## NiWO4 (P2/c), +4.5% uniaxial strain along [010]
r2SCAN meta-GGA results
largest local spin magnetic moment μ_spin: 1.674 μ_B
strain-induced change in total energy: 11.56 meV/atom
uniaxial normal stress (compression negative): 7.896 GPa
observed: unstrained NiWO4 (P2/c): ordered moment 2.25 μB (single crystal, for Ni, single-crystal neutron diffraction)